First-principles data

- Cs2Sn2Cl3Br3 (P-4m2), +1.2% uniaxial strain along [100]: HSE06@PBE calculated band gap 1.41 eV [measured: unstrained CsSnCl1.5Br1.5 (alloy, Pm-3m): band gap 2.26 eV (diffuse reflectance)]
- KLaSn2O6 (P4/mmm), started as P4/mmm: DFT-PBEsol calculated band gap 1.50 eV
- InB3N3Sb (Pmm2): r2SCAN+rVV10 calculated band gap 0.00 eV
- InAlO3 (R3m), on the lattice of GaAlO3: DFT-HSE06 calculated band gap 4.95 eV
- tetragonal cesium lead iodide, -1.5% biaxial strain in the (001) plane: B3LYP calculated band gap 2.34 eV
- tungsten difluoride dioxide (Pmc21): DFT (LDA) calculated band gap 2.06 eV
- MgCdZn2O4 (Amm2), +0.75% uniaxial strain along [010]: HSE06@PBE calculated band gap 2.23 eV
- hexagonal GST: GLLB-SC (remark: doubtful: the k-points may have missed a band edge, or a crossing of bands) calculated band gap 0.49 eV [measured: optical gap 0.5 eV (hexagonal)]
- Cd2HgZn3S6 (P3m1), on the lattice of Cd2HgZn3Se6: HSE06@PBE calculated band gap 1.46 eV
- ε-iron monosilicide (P213): optB88-vdW calculated band gap 0.16 eV [measured: band gap 0.06 eV (B20, approximate value)]
- HfZrO4 (Pban), -1% biaxial strain in the (100) plane: DFT-PBEsol calculated band gap 4.17 eV
- Pb3Zr2SnO9 (Pm): DFT-HSE06 calculated band gap 3.92 eV